| formula | symmetry | system | method | result | expt. |
|---|---|---|---|---|---|
| WSi2O6 | C222 | - | r2SCAN | calculated smallest direct gap 1.297 eV | - |
| Li<sub>8</sub>HfO<sub>6</sub> | R-3 | uniaxial strain ∥ [0001]: +3% | HSE06@PBE | calculated smallest direct gap 7.012 eV | - |
| Sb<sub>2</sub>Te<sub>3</sub> | R-3m | biaxial ε<sub>∥</sub> = +1%, (0001) plane | PET-MAD-S 1.6+D3(BJ) (machine-learned potential) | energy relative to the unstrained cell 1.186 meV/atom; mean in-plane stress, positive in tension 0.564 GPa | - |
| 1T-SnSe2 | P-3m1 | +2% uniaxial strain along [1-100] | PBE+D3 | energy relative to the unstrained cell 2.737 meV/atom; uniaxial stress, positive in tension 1.685 GPa | - |
| Mo3P | I-42m | - | BLYP | calculated band gap 0.00 eV | band gap 0 eV (a metal, no gap) |
| Pt<sub>2</sub>Ge | Pnma | in the Ni<sub>2</sub>Ge lattice | PBEsol | density of states within about 0.4 eV of the Fermi level 0.307 states/eV per atom | - |
| ordered Ge<sub>0.25</sub>Si<sub>0.75</sub> | P-4m2 | biaxial ε<sub>∥</sub> = -4.5%, (001) plane | Tersoff (force field) | volume 19.7 Å³/atom | - |
| InS | - | two-dimensional structure, uniaxially strained by +3% along a shortest lattice vector | HSE06@PBE | ionization energy 6.83 eV | - |